Calculated properties

We ran PBEsol on Ti5Tl3 [Cmmm] and found that its average volume per atom is 18.4 A^3/atom.
We ran rSCAN on CsB3S5 [#1] and found that its calculated bandgap is 2.77 eV.
We ran LDA on rock-salt tin(II) selenide [#225] and found that its average volume per atom is 26.4 A^3/atom. Measurements on it find a volume of 27.27 Å³/atom (diffraction).
When h-boron nitride (uniaxially strained by -2.4% along [1-100]) is calculated with r2SCAN+rVV10, the a is 2.460 Å, the unit-cell edge length c is 6.515 Å, the mass density is 2.378 g/cm3, the avg. NN distance rNN is 1.419 Å, the shortest bond length from N to its first coordination sphere is 1.419 Å and the longest N–X distance (X = first-shell neighbor) is 1.437 Å. In the lab, unstrained BN (hexagonal, P63/mmc) shows a density of 2.25 g/cm³ (theoretical). In the lab, unstrained BN (hexagonal, graphite type, P63/mmc) shows a = 2.51, c = 6.69 Å (298 K).
When Ge2H12Al2N2 [P21/c] is calculated with LDA (remark: doubtful: it includes the strain energy of another functional's geometry), the ΔHf is -0.27 eV/atom.
We ran SevenNet-l3i5 (machine-learned potential) on Fe2Co4AlZn [#129] and found that its lowest ω_opt(Γ) (< 0 if imaginary) is 86.30 1/cm.
When ordered Cu2CaSi0.5Ge0.5S4 [#38] is calculated with SevenNet-l3i5 (machine-learned potential) (remark: without LO-TO splitting), the highest Γ-point phonon frequency is 515 1/cm.
We ran SevenNet-0 (machine-learned potential) on Nb3B4 [#71] ([010], [100] shear strain component = +4.5%) and found that its strain energy Es is 6.703 meV per atom and its shear stress τ is 4.584 GPa.
When PdIn2Br4Cl2 [#139] ([001] axis strained by -1.5%, remaining dimensions unchanged) is calculated with r2SCAN, the calculated bandgap is 0.00 eV.
We ran r2SCAN on HgSe (mercuric selenide) [#154] (uniaxially strained by +1.6% along [1-100]) (remark: doubtful: two programs disagree under PBEsol) and found that its electron effective mass m* is 0.61 m₀. When unstrained HgSe (zinc blende, F-43m) is measured, the electron mass is 0.03 m_e.
When Cd6Si2NF [#225] is calculated with PET-MAD-S 1.6 (machine-learned potential) (remark: without LO-TO splitting), the highest Γ-point phonon frequency is 404 1/cm.
When C3Si7 [#8] (+2.4% equibiaxial strain in (001)) is calculated with PET-OMat-S (machine-learned potential), the strain energy Es is 12.13 meV per atom and the half-trace of the in-plane stress tensor (compression negative) is 5.888 GPa.
When Nb3VO10 [#6] is calculated with HISS, the calculated bandgap is 3.85 eV.
We ran LDA on MoNi3 [#194] (remark: doubtful: it includes the strain energy of another functional's geometry) and found that its energy per atom referenced to the Pmmn structure is 63.53 meV per atom.
We ran PBEsol on Ga6AsP5 [#146] and found that its calculated bandgap is 1.17 eV.
When Ru2VO6 [#136] is calculated with r2SCAN, the compression modulus is 278 GPa.
When KCdCrBr6 [P312] (-1% biaxial strain in the (0001) plane) is calculated with HSE06, the net magnetic moment μ is 0.33 μB per atom.
We ran rVV10 on C3H5N3O8 [Cmc21] and found that its a is 14.06 Å, its mass density is 1.841 g/cm3 and its avg. NN distance rNN is 1.191 Å. When it is measured, a = 14.046, b = 9.607, c = 5.903 Å (293 K, diffraction, on the paper's own axes).
We ran vdW-DF-C09 on chalcopyrite AgGaS2 [I-42d] (+3.6% biaxial strain in the (100) plane) and found that its average volume per atom is 21.9 A^3/atom. Measurements on unstrained AgGaS2 (I-42d) find a volume of 21.15 Å³/atom (diffraction).
When Au4AgSb [Cmmm] is calculated with HISS, the calculated bandgap is 0.00 eV.
We ran QSGW on LaF3 (lanthanum trifluoride) [#194] and found that its threshold energy for strong absorption (10 per micrometer) is 13.11 eV, its reflectance at 589 nm is 4.394 %, its real refractive index (589 nm) is 1.530, its extinction coefficient at 589 nm is 0.000, its real refractive index (193 nm) is 1.581 and its extinction coefficient at 193 nm is 0.000. When LaF3 (tysonite, P-3c1) is measured, the refractive index is 1.6 (single crystal).
We ran RPA@r2SCAN on NaHO [P4/nmm] and found that its ΔHf is -1.45 eV/atom. In experiments on NaHO (α, Cmcm), the formation enthalpy is -426.6 kJ/mol, or -1.474 eV/atom (298 K).
When Ca3Sc2HfO9 [#164] (at the lattice parameters of Ba3Sc2HfO9) is calculated with r2SCAN, the avg. NN distance rNN is 2.189 Å and the Ca-site bond length averaged over the 12 nearest neighbours is 2.940 Å.
When ScPt5As [P4/mmm] is calculated with r2SCAN+rVV10, the average volume per atom is 16.0 A^3/atom.